LDA (VWN) gives a 2D form of ReS4V an orientationally averaged effective hole mass (harmonic average) of 3.101 mₑ.
r²SCAN predicts that AsCa4O3Rb (No. 187) (constrained to the KCa4AsO3 lattice) has an orientationally averaged effective hole mass (harmonic average) of 2.276 mₑ.
GLLB-SC predicts that K3LiS4Zn2 (No. 44) (at 5 GPa) (remark: doubtful) has an orientationally averaged effective hole mass (harmonic average) of 0.842 mₑ.
GLLB-SC gives Be2YN2Cl (P-6m2) (-1.6% biaxial strain in the (0001) plane) (remark: doubtful) an orientationally averaged effective hole mass (harmonic average) of 1.115 mₑ.
PBEsol predicts that HfO6Sr2Zr (No. 38) (at 4 GPa) (remark: doubtful) has an orientationally averaged effective hole mass (harmonic average) of 1.271 mₑ.
PBEsol gives Cd2SSe (No. 31) (+1.5% (001) biaxial strain) an orientationally averaged effective hole mass (harmonic average) of 0.179 mₑ.
r2SCAN+SOC predicts that CdHgSe3Zn (No. 156) has an orientationally averaged effective hole mass (harmonic average) of 0.097 mₑ.
PBE predicts that NbO5Ta (No. 26) (-4.5% uniaxial deformation along [100], cell otherwise fixed) has an orientationally averaged effective hole mass (harmonic average) of 1.628 mₑ.
PBE predicts that HfO8SiTiZr (No. 3) (+2% (100) biaxial strain) (remark: doubtful) has an orientationally averaged effective hole mass (harmonic average) of 3.290 mₑ.
PBE gives InO4ScZn (No. 160) an orientationally averaged effective hole mass (harmonic average) of 0.785 mₑ.
rev-vdW-DF2 predicts that hexagonal boron nitride (-2.4% (0001) biaxial strain) (remark: doubtful) has an orientationally averaged effective hole mass (harmonic average) of 0.907 mₑ.
PBE predicts that Al6As7Ga (No. 160) has an orientationally averaged effective hole mass (harmonic average) of 0.214 mₑ.
r2SCAN+D3(BJ) predicts that cadmium metastannate (No. 155) (remark: doubtful) has an orientationally averaged effective hole mass (harmonic average) of 1.645 mₑ.
PBE+D3(BJ) gives PtS5Se3Sn3 (No. 6) an orientationally averaged effective hole mass (harmonic average) of 0.573 mₑ.
PBE gives Hf3O8Ti (No. 121) (+1.2% strain applied along the [110] axis) an orientationally averaged effective hole mass (harmonic average) of 1.686 mₑ, a strain energy of -0.050 meV/atom and a uniaxial stress (tension positive) of -0.040 GPa.
As measured, WS2 (single layer, P63/mmc) has a hole mass of 0.4 m_e (monolayer, film, 110 K, ARPES). PBE+D3(BJ) predicts that tungsten disulphide (No. 194) (+2.4% uniaxial deformation along [11-20], cell otherwise fixed) has an orientationally averaged effective hole mass (harmonic average) of 0.600 mₑ, a strain energy of 7.146 meV/atom and a uniaxial stress (tension positive) of 5.546 GPa.